| Crystal | Symmetry | Case | Theory | Mean atomic volume [Å³/atom] | expt. |
|---|---|---|---|---|---|
| LaYIr₂Al | C2 | - | SevenNet-0 (machine-learned potential) | 21.7 | - |
| LaYTa₂O₈ | P2 | +2.4% (001) biaxial strain | r²SCAN | 13.5 | - |
| Ca₃Cd₂P₄ | C2/m | - | r²SCAN | 22.3 | - |
| gallium phosphide | P4₂/mnm | - | LDA | 21.2 | GaP (F-43m): volume 20.24 Å³/atom (diffraction) |